First-principles data

| Formula | Symmetry | Case | Theory | Remark | Result | measured |
|---|---|---|---|---|---|---|
| RbCs₄F₃Br₂ | P4/mmm | - | PET-MAD-S 1.6+D3(BJ) (machine-learned potential) | - | lowest ω_opt(Γ) (< 0 if imaginary) -49.63 cm^-1 | - |
| Sr₂Mn₂O₅ | Pbam | -1.5% biaxial strain in the (010) plane | r2SCAN | not the ground state | volume per atom 12 Å^3/atom | unstrained Sr2Mn2O5 (Pbam): volume = 12.58 Å³/atom (diffraction) |
| Al4P3As | Amm2 | - | PBE | - | effective mass of electrons 0.30 mₑ | - |
| Si₆C₅Ge | P3m1 | - | revPBE | doubtful | DOS within ~0.4 eV of EF 0.144 states/eV per atom | - |